First-principles data

Within PBEsol, HfVW2N2 (Amm2, No. 38) is found to have a theoretical bandgap energy of 0.00 eV.
LiClF6 (R-3, No. 148) was studied in PET-MAD-S 1.6+D3(BJ) (machine-learned potential), where its C44 equals 9.87 GPa, its isotropic Poisson ratio (VRH) equals 0.285, its longitudinal wave velocity of the polycrystalline aggregate equals 3.357 km s⁻¹, its polycrystalline shear wave velocity equals 1.841 km s⁻¹ and its elastic-constant Debye temperature TD equals 261.4 K.
Mg3V2O8 (Cmce) was studied in PBEsol, where its enthalpy of formation equals -2.69 eV atom⁻¹.
Within WC, In2Si5 (R-3m, No. 166) (remark: doubtful: it includes the strain energy of another functional's geometry) is found to have an enthalpy of formation of 0.34 eV atom⁻¹.
Within LDA, CuBS2 (P2_1, No. 4) (-0.75% strain applied along the [001] axis) is found to have a hole effective mass mh* harmonically averaged over directions of 1.460 mₑ.
Within vdW-DF3-opt1, LiCdCl3 (C2/m, No. 12) is found to have a hole effective mass mh* harmonically averaged over directions of 1.545 mₑ.
Within WC, Ti4WCu3 (P4/mmm, No. 123) (under biaxial strain of -4.5% in the (100) plane) is found to have a net magnetization of 0.20 Bohr magnetons per atom.
NaLiHgTe2 (I-4m2) was studied in LDA, where its cell volume per atom equals 26.9 Å³ per atom.
Within MACE-MPA-0 (machine-learned potential), SrCo2SiGe (I4mm) is found to have a G_Hill of 41.78 GPa, a Hill-averaged Young's modulus of 101.7 GPa, a C11 of 149.6 GPa, a C12 of 38.01 GPa, a C13 of 42.77 GPa and a C33 of 55.18 GPa.
Within r2SCAN, Pb2Ge3O8 (C2/m, No. 12) is found to have a density of 7.111 g/cm^3, an average nearest-neighbor distance of 1.945 angstrom, a lattice parameter a of 12.94 angstrom, a lattice parameter b of 5.833 angstrom, a c lattice constant of 4.986 angstrom and an angle β between the conventional lattice vectors a and c of 109.3 degrees.
Within PBEsol, NaHg2GaO4 (I-42m, No. 121) (remark: without LO-TO splitting) is found to have a highest-frequency Γ mode without LO–TO splitting of 602 cm^-1.
Within HSE06, Pt5CuSi (P4/mmm, No. 123) is found to have a cell volume per atom of 14.9 Å³ per atom.
Within PBEsol, Si2CN4 (Aea2, No. 41) is found to have an enthalpy of formation of -0.77 eV atom⁻¹.
Within r2SCAN, AuSbO2 (R-3m) (-2% biaxial strain in the (0001) plane) (remark: doubtful) is found to have a c lattice constant of 18.66 angstrom and an average nearest-neighbor distance of 2.100 angstrom.
Within r²SCAN+D3(BJ), C14H8ClNO2 (P2_12_12_1, No. 19) is found to have a lowest optical phonon frequency at Γ (imaginary shown as negative) of 20.21 cm^-1.
MgCd3Se3Te (P3m1, No. 156) was studied in Hartree-Fock, where its theoretical bandgap energy equals 6.92 eV.
In experiments on Cu (Fm-3m), the volume is 11.81 Å³/atom (diffraction). Within BLYP, hcp Cu is found to have a cell volume per atom of 12.8 Å³ per atom.
ZrCoCu4 (F-43m, No. 216) was studied in EAM (force field), where its cell volume per atom equals 12.8 Å³ per atom.
Zn4SSe3 (Amm2, No. 38) (-1% strain applied along the [010] axis) was studied in PBEsol, where its cell volume per atom equals 21.5 Å³ per atom.
Zr3CrAl2C2 (P3m1, No. 156) was studied in PBEsol+DMFT, where its highest long-lived on-site d-electron moment in the paramagnetic (PM) phase equals 0.715 Bohr magnetons, its instantaneous d-shell moment (maximum over sites) equals 2.116 Bohr magnetons and its quasiparticle mass renormalisation equals 1.382.
Within MACE-MPA-0 (machine-learned potential), In3GaAs2Sb2 (Pm) is found to have a B0 of 45 GPa.
Within PBEsol+SOC, RbFeCl3 (Pm-3m, No. 221) (remark: doubtful: the average over energy may be far from the value at the Fermi level itself, and can even change the other way) is found to have a DOS near EF (about ±0.4 eV) of 0.831 states/eV per atom.
Within r2SCAN, Heusler TiFe2Ga ((001) plane strained biaxially by +1.5%, remaining dimensions unchanged) (remark: doubtful) is found to have an average nearest-neighbor distance of 2.531 angstrom, a minimum distance from Ti to its nearest neighbors of 2.531 angstrom and a first-shell Ti bond distance (max.) of 2.531 angstrom.
NaCdF3 (R3c, No. 161) was studied in LDA, where its cell volume per atom equals 13.2 Å³ per atom.
GaB2As2Sb (Imm2, No. 44) was studied in r²SCAN+rVV10, where its cell volume per atom equals 17.7 Å³ per atom.
Within SG4, Mg2Be4Se3Te3 (P3m1, No. 156) is found to have a hole effective mass mh* harmonically averaged over directions of 0.427 mₑ, a G_Hill of 24.55 GPa, a Hill-averaged Young's modulus of 64.32 GPa, a C11 of 94.96 GPa and a C12 of 34.55 GPa.
Na2AlNiO4 (P2/m, No. 10) (at a pressure of 2 GPa) was studied in PBEsol (remark: not the ground state), where its largest atomic spin magnetic moment equals 0.760 Bohr magnetons.
GeF4 (C2/c) was studied in r²SCAN+D3(BJ), where its average electron effective mass equals 0.71 mₑ.
Within MEAM (force field), Mg2Y3 (P4/mmm, No. 123) is found to have a C44 of 29.59 GPa, an isotropic Poisson ratio (VRH) of 0.294, a longitudinal wave velocity of the polycrystalline aggregate of 4.411 km s⁻¹, a polycrystalline shear wave velocity of 2.380 km s⁻¹ and an elastic-constant Debye temperature TD of 260.8 K.
MgZnAl4Se8 (R3m, No. 160) was studied in SOGGA, where its hole effective mass mh* harmonically averaged over directions equals 0.869 mₑ.
Within BEEF-vdW, Hg2Pb4SeTe5 (P3m1, No. 156) is found to have an enthalpy of formation of -0.20 eV atom⁻¹.
Experimentally, unstrained Ni3Al (cubic Cu3Au type (L1_2), Pm-3m) has an ordered moment of 0.075 μB (for Ni, magnetisation). Within PBEsol, L12 Ni3Al (under biaxial strain of +2% in the (001) plane) is found to have a DOS near EF (about ±0.2 eV) of 0.932 states/eV per atom, an average electron speed at the Fermi level of 2.324 10⁵ m/s, a spin polarization around the Fermi energy of -36.66 %, a largest atomic spin magnetic moment of 0.254 Bohr magnetons, an E_strain of 5.646 meV atom⁻¹ and an average in-plane stress (σxx + σyy)/2 (tensile > 0) of 3.840 GPa.